Calculated properties

CoPdAs6 [C2/m] by r²SCAN => a-axis length 11.85 Å, b lattice parameter 8.424 Å, unit cell dimension c 8.453 Å
Mg5Ag2Zn [Pbam] by r²SCAN => a-axis length 5.863 Å, b lattice parameter 11.27 Å, unit cell dimension c 4.557 Å
Ir2Ga [P2/m] by r²SCAN => a-axis length 4.620 Å, b lattice parameter 2.805 Å, unit cell dimension c 6.578 Å
cubic Zr3N4, Y_Zr, 1 in 12 by r²SCAN => a-axis length 6.803 Å, mean distance between the dopant and its 8 nearest neighbours 2.427 Å, volumetric strain based on volume per atom 1.200 %
BeAg2GeSe4 [I-4], Br substituting for Se, 1 in 16 by HSE06 => a-axis length 5.940 Å, unit cell dimension c 10.68 Å, mean distance between the dopant and its 4 nearest neighbours 2.735 Å, volumetric strain based on volume per atom 1.822 %
Na2CdSiSe4 [I-42m] by HSE06 => a-axis length 7.596 Å, unit cell dimension c 6.704 Å, ρ_calc 4.313 g/cm^3, mean nearest-neighbour distance 2.553 Å, min. internuclear distance 2.291 Å
Ca2Br3Cl [Pm], Cu_Ca (next to 5 Br and 1 Cl), 1 in 8 by r²SCAN => a-axis length 6.438 Å, b lattice parameter 4.189 Å, unit cell dimension c 6.824 Å, mean distance between the dopant and its 6 nearest neighbours 2.623 Å, volumetric strain based on volume per atom -3.645 %
TaRh, (001) slab, about 11 Å thick ({0001} on the underlying hexagonal axes) by PBEsol => a-axis length 2.825 Å, b lattice parameter 4.816 Å, mean nearest-neighbour distance 2.657 Å, separation of the outermost nuclei along the surface normal 9.055 Å
CoNiGe2 [Pmn2_1] by r²SCAN => a-axis length 3.381 Å, b lattice parameter 5.222 Å, unit cell dimension c 5.914 Å, ρ_calc 8.360 g/cm^3, mean nearest-neighbour distance 2.317 Å, min. internuclear distance 2.304 Å
Rh2CuSi [P4/mmm], Ga substituting for Si, 1 in 8 by r²SCAN => a-axis length 2.889 Å, unit cell dimension c 6.067 Å, mean distance between the dopant and its 8 nearest neighbours 2.519 Å, volumetric strain based on volume per atom 0.452 %
Mg5Zn3O8 [R-3m] by HSE06 => a-axis length 2.990 Å, unit cell dimension c 58.64 Å
In4Al3P4As3 [Cm], S substituting for As (site 2 of 3), 1 in 9 by r²SCAN => a-axis length 7.100 Å, b lattice parameter 4.093 Å, unit cell dimension c 23.65 Å, mean distance between the dopant and its 4 nearest neighbours 2.557 Å, volumetric strain based on volume per atom -0.226 %
Ti3ZnCN [P-3m1], Si substituting for C, 1 in 8 by r²SCAN => a-axis length 3.080 Å, unit cell dimension c 18.24 Å, mean distance between the dopant and its 6 nearest neighbours 2.318 Å, volumetric strain based on volume per atom 2.256 %
ScCuSe2 [P3m1], As_Se (3-fold site), 1 in 18 by r²SCAN => a-axis length 3.917 Å, unit cell dimension c 6.276 Å, mean distance between the dopant and its 3 nearest neighbours 2.336 Å, volumetric strain based on volume per atom -0.290 %
YGe [Pnma] by r²SCAN => a-axis length 7.963 Å, b lattice parameter 3.944 Å, unit cell dimension c 5.783 Å
Fe5Co3B4 [Cm] by r²SCAN => a-axis length 7.130 Å, b lattice parameter 4.189 Å, unit cell dimension c 7.169 Å
CaMnF6 [Fm-3m] by r²SCAN => a-axis length 8.107 Å
TiCoGa2 [Cmcm] by r²SCAN => a-axis length 3.959 Å, b lattice parameter 9.114 Å, unit cell dimension c 6.175 Å, ρ_calc 7.340 g/cm^3, mean nearest-neighbour distance 2.390 Å, min. internuclear distance 2.370 Å
La2Pd3IrSn4 [C222], Zn_Pd (4-fold site), 1 in 9 by r²SCAN => a-axis length 6.448 Å, b lattice parameter 6.461 Å, unit cell dimension c 10.83 Å, mean distance between the dopant and its 4 nearest neighbours 2.648 Å, volumetric strain based on volume per atom 0.082 %
YIrSi [Pnma] by r²SCAN => a-axis length 6.850 Å, b lattice parameter 4.218 Å, unit cell dimension c 7.437 Å, ρ_calc 9.557 g/cm^3, mean nearest-neighbour distance 2.615 Å, min. internuclear distance 2.458 Å [lab value: a = 6.788, b = 4.183, c = 7.464 Å (Guinier powder X-ray diffraction, on the paper's own axes)]
Ti3Ir2Zn3 [P-62m] by r²SCAN => a-axis length 6.995 Å, unit cell dimension c 2.952 Å, ρ_calc 9.615 g/cm^3, mean nearest-neighbour distance 2.623 Å, min. internuclear distance 2.573 Å
Hf2S [P63/mmc], Ga substituting for Hf, 1 in 16 by r²SCAN => a-axis length 3.368 Å, unit cell dimension c 11.80 Å, mean distance between the dopant and its 3 nearest neighbours 2.758 Å, volumetric strain based on volume per atom -0.296 %
FePtPd3Ni3 [P-4m2] by r²SCAN => a-axis length 3.720 Å, unit cell dimension c 7.608 Å
K3AuSn4 [Pmmn], Bi_Sn (site 2 of 2), 1 in 16 by r²SCAN => a-axis length 6.924 Å, b lattice parameter 12.72 Å, unit cell dimension c 6.570 Å, mean distance between the dopant and its 4 nearest neighbours 3.121 Å, volumetric strain based on volume per atom -0.576 %
HfTi2NbN4 [Cmmm], Se_N (next to 2 Hf, 2 Nb and 2 Ti), 1 in 16 by r²SCAN => a-axis length 6.309 Å, b lattice parameter 8.811 Å, unit cell dimension c 3.154 Å, mean distance between the dopant and its 6 nearest neighbours 2.487 Å, volumetric strain based on volume per atom 5.230 %
A15 V3Au [Pm-3n], Cr_V, 1 in 24 by PBEsol => a-axis length 4.804 Å, mean distance between the dopant and its 14 nearest neighbours 2.782 Å, volumetric strain based on volume per atom -0.266 %
wolframite-type GaTaO4, Ir_Ga, 25% Ir by HSE06 => a-axis length 4.572 Å, b lattice parameter 5.610 Å, unit cell dimension c 5.016 Å, mean distance between the dopant and its 6 nearest neighbours 2.037 Å, volumetric strain based on volume per atom 1.211 %
Mn2IrSi [F-43m] by PBEsol => a-axis length 5.762 Å, ρ_calc 11.46 g/cm^3, mean nearest-neighbour distance 2.495 Å, min. internuclear distance 2.495 Å
Ag2Bi2O2SSe [P4mm], P_S, 1 in 4 by r²SCAN+D3(BJ) => a-axis length 3.949 Å, unit cell dimension c 9.311 Å, mean distance between the dopant and its 4 nearest neighbours 2.570 Å, volumetric strain based on volume per atom 0.242 %
VPd9Al2 [P4/mmm] by r²SCAN => a-axis length 3.866 Å, unit cell dimension c 11.58 Å
Pt9Zn2Sn [P4/mmm], Al_Pt (site 2 of 4), 1 in 18 by r²SCAN => a-axis length 3.923 Å, unit cell dimension c 11.88 Å, mean distance between the dopant and its 12 nearest neighbours 2.751 Å, volumetric strain based on volume per atom -0.349 %
IrIn2 [Fm-3m] by r²SCAN => a-axis length 6.352 Å